First-principles data

crystal	space group	measured	theory	remark	result
intermetallic TaNb5	Cmmm	-	DFT (r2SCAN)	-	shear modulus 32.2 GPa; Young's modulus 91.2 GPa; Poisson ratio (ν) 0.42; mass per unit volume 9.91 g/cm^3; K 180 GPa; universal anisotropy 1.4
K3NS2O6·H2O	P-1	-	DFT (r2SCAN)	-	main component Vzz of the EFG tensor at N 8.76 ×10²¹ V/m²; quadrupole asymmetry parameter for nitrogen 0.81; size of the N NMR quadrupolar coupling CQ 4.33 MHz; highest N NQR frequency 4.13 MHz
Y6NiAs2	P-62m	-	DFT (r2SCAN)	-	number of 4d electrons per yttrium atom in filled states 2.1; Y 4d-band center vs. EF (occupied states) -1.84 eV; number of 3d electrons per nickel atom in filled states 8.8; Ni 3d-band center vs. EF (occupied states) -2.06 eV; number of 4s electrons per arsenic atom in filled states 1.5; As 4s-band center vs. EF (occupied states) -11.28 eV
Sr2NiCuGa2	Ibam	-	DFT (r2SCAN)	-	CIELAB lightness L* 78; color coordinate a* 0.00; CIELAB b* 5; C* (CIELAB color) 5
intermetallic Y3Ga7Al2	Cmmm	-	DFT (r2SCAN)	-	number of 4d electrons per yttrium atom in filled states 2.2; Y 4d-band center vs. EF (occupied states) -2.34 eV; number of 4s electrons per gallium atom in filled states 1.0; Ga 4s-band center vs. EF (occupied states) -6.59 eV; number of 4p electrons per gallium atom in filled states 2.1; Ga 4p-band center vs. EF (occupied states) -3.28 eV
barium scandium telluride BaSc2Te4	Pnma	-	r²SCAN+rVV10	-	B/G 1.79; longitudinal sound velocity vL 3.91 km s⁻¹; shear-wave speed cs 2.21 km s⁻¹; Debye velocity 2.46 km s⁻¹; Debye temperature (ΘD) 231 K; minimum lattice thermal conductivity κ_min 0.46 W/m-K
C10H9BrN4OS	P-1	-	r²SCAN+rVV10	-	hole effective mass at 10° from the a axis 5.5 mₑ; effective mass of holes at 12° to the ac-plane normal 31 mₑ
Rh3Be5	Cmmm	-	DFT (r2SCAN)	-	free-carrier plasma frequency 4.66 eV; Fermi velocity vF (rms) 8.20 ×10⁵ m/s; figure of merit ρ0λ 19.4 ×10⁻¹⁶ Ω m²; smallest principal plasma frequency 3.78 eV; highest plasma frequency ωp in any direction 5.99 eV; best-axis ρλ 12.8 ×10⁻¹⁶ Ω m²
Ce2(C3H2O6)3·6H2O	R32	-	r²SCAN+rVV10	-	cell volume per atom 10.7 A^3/atom
C7H12N12O4S	P-1	-	r²SCAN+rVV10	-	closest O–S contact distance 1.53 angstrom
PuClF2	Cmcm	-	r²SCAN+U	-	convex hull distance ΔE_hull 9 meV atom⁻¹; mass per unit volume 7.48 g/cm^3
Zr3AgZn2	P4/mmm	-	DFT (r2SCAN)	-	number of 4d electrons per zirconium atom in filled states 3.4; Zr 4d-band center vs. EF (occupied states) -1.70 eV; number of 4d electrons per silver atom in filled states 9.7; Ag 4d-band center vs. EF (occupied states) -5.31 eV; number of 3d electrons per zinc atom in filled states 9.9; Zn 3d-band center vs. EF (occupied states) -7.32 eV
K2TiBr4Cl2	C2/m	-	r²SCAN+rVV10	-	mass per unit volume 3.35 g/cm^3
sodium thallium silver telluride NaTlAg2Te2	P-3m1	-	r²SCAN+rVV10	-	closest Ag–Te contact distance 2.75 angstrom; closest Na–Te contact distance 3.35 angstrom; closest Tl–Ag contact distance 3.55 angstrom
cesium thallium magnesium bromide Cs3TlMg2Br8	P-3m1	-	r²SCAN+rVV10	-	convex hull distance ΔE_hull 78 meV atom⁻¹; energy of cohesion 3.16 eV per atom; mass per unit volume 3.90 g/cm^3; E_form (SOC) -1.700 eV per atom
intermetallic Ba2AgAu3Sn4	P-4m2	-	DFT (r2SCAN)	-	wavelength of the dip in R(λ) 560 nm; reflectance at the dip minimum 44 %
yttrium iron aluminum silicide Y3FeAl3Si2	P-62m	-	DFT (r2SCAN)	-	formation energy -0.65 eV per atom
plutonium rhodium silicide Pu2Rh3Si	R-3m	-	DFT (r2SCAN)	-	number of 6d electrons per plutonium atom in filled states 2.4; Pu 6d-band center vs. EF (occupied states) -3.06 eV; number of 5f electrons per plutonium atom in filled states 5.3; Pu 5f-band center vs. EF (occupied states) -1.28 eV; number of 4d electrons per rhodium atom in filled states 8.2; Rh 4d-band center vs. EF (occupied states) -2.88 eV
zirconium tantalum aluminum carbide Zr2Ta4Al3C3	C2/c	-	DFT (r2SCAN)	metallic, and in good metals electrons carry most of the heat	B/G 1.51; longitudinal sound velocity vL 6.00 km s⁻¹; shear-wave speed cs 3.56 km s⁻¹; Debye velocity 3.95 km s⁻¹; Debye temperature (ΘD) 475 K; minimum lattice thermal conductivity κ_min 1.2 W/m-K
LaTiSi2O7	C2	-	r²SCAN+U	-	effective density of states at the valence band edge at 300 K 1.8e+21 per cm³; VB1–VB2 splitting in the spin channel of the VBM 2.38 eV; splitting between the highest spin-up and highest spin-down valence states 2.44 eV
Mn3B7O13F	R3c	-	r²SCAN+U shifted to the HSE06 gap	-	ordinary refractive index at 589 nm 1.67; refractive index along the c axis at 589 nm 1.64
intermetallic Ti4Pd3Pt	Pmmm	-	DFT (r2SCAN)	-	Fermi-level DOS including spin-orbit effects 1.16 per eV per atom
Cs2SrH2Cl2	I4/mmm	-	hybrid DFT (HSE06)	-	calculated band gap 4.74 eV
CsCl-type FeSi	-	bulk modulus 225 GPa (powder, experimental equation of state to 67 GPa)	DFT (r2SCAN)	-	incompressibility 273 GPa